La2Au2GeIn (P3m1), +3% axial strain in the [1-100] direction by DFT-r2SCAN => lattice constant a 4.726 Å, lattice constant c 8.057 Å, density 9.372 g/cm³, mean distance to the nearest neighbour 2.875 Å, shortest distance from Au to its first shell of neighbours 2.731 Å, longest distance from Au to its first shell of neighbours 2.807 Å
zinc metasilicate (ZnSiO3) (Ibam), biaxial ε∥ = -0.75%, (001) plane by DFT-PBE => lattice constant a 9.399 Å, lattice constant b 10.93 Å, lattice constant c 5.565 Å, density 3.287 g/cm³, mean distance to the nearest neighbour 1.699 Å, shortest distance from O to its first shell of neighbours 1.632 Å; vs observed: unstrained ZnSiO3 (amorphous): density = 3.86 g/cm³ (glass)
Pb4Nb2O9 (P-3m1), at 4 GPa by DFT-r2SCAN => lattice constant a 5.757 Å, lattice constant c 7.990 Å, density 8.390 g/cm³, mean distance to the nearest neighbour 2.105 Å, shortest distance from Nb to its first shell of neighbours 1.850 Å, longest distance from Nb to its first shell of neighbours 1.850 Å
Ru5Ir (R32), -2% uniaxial strain along [11-20] by DFT-r2SCAN => lattice constant a 4.698 Å, lattice constant c 12.91 Å, density 14.28 g/cm³, mean distance to the nearest neighbour 2.647 Å, shortest distance from Ru to its first shell of neighbours 2.645 Å, longest distance from Ru to its first shell of neighbours 2.733 Å
In5AlN3As3 (Cm) by DFT-PBE => lattice constant a 14.75 Å, lattice constant b 3.914 Å, lattice constant c 8.900 Å, density 5.802 g/cm³, mean distance to the nearest neighbour 2.231 Å, β of the conventional cell 104.7 °
BaFeCoAs2 (I-4m2), biaxial ε∥ = +1%, (001) plane by DFT-PBE => lattice constant a 3.961 Å, lattice constant c 12.77 Å, density 6.665 g/cm³, mean distance to the nearest neighbour 2.549 Å, shortest distance from Fe to its first shell of neighbours 2.332 Å, longest distance from Fe to its first shell of neighbours 2.332 Å
sodium chloride (NaCl) by DFT-PBEsol => lattice constant a 5.595 Å, density 2.217 g/cm³, mean distance to the nearest neighbour 2.797 Å; vs observed: a = 5.64 Å (298 K), density = 2.17 g/cm³ (halite, from specific gravity)
In3Cu5O4 (C2/m) by DFT-PBE => lattice constant a 10.95 Å, lattice constant b 6.652 Å, lattice constant c 6.138 Å, density 5.889 g/cm³, mean distance to the nearest neighbour 1.997 Å, β of the conventional cell 113.6 °
HfSnO4 (Cmmm), biaxial ε∥ = +3%, (001) plane by DFT-PBE => lattice constant a 7.052 Å, lattice constant b 7.104 Å, lattice constant c 3.170 Å, density 7.554 g/cm³, mean distance to the nearest neighbour 2.096 Å, shortest distance from O to its first shell of neighbours 2.087 Å
FeWSn2 (P21), +0.8% biaxial strain in the (010) plane by DFT-PBE => lattice constant a 5.373 Å, lattice constant b 5.085 Å, lattice constant c 5.380 Å, density 10.80 g/cm³, mean distance to the nearest neighbour 2.673 Å, shortest distance from W to its first shell of neighbours 2.761 Å
Cu2TlInSe4 (I-4), -2.4% uniaxial strain along [001] by DFT-PBE => lattice constant a 5.966 Å, lattice constant c 11.64 Å, density 6.107 g/cm³, mean distance to the nearest neighbour 2.503 Å, shortest distance from Cu to its first shell of neighbours 2.436 Å, longest distance from Cu to its first shell of neighbours 2.445 Å
AgCuHgI4 (P222), biaxial ε∥ = +1%, (001) plane by DFT-PBE => lattice constant a 6.337 Å, lattice constant b 6.484 Å, lattice constant c 6.462 Å, density 5.501 g/cm³, mean distance to the nearest neighbour 2.708 Å, shortest distance from Ag to its first shell of neighbours 2.862 Å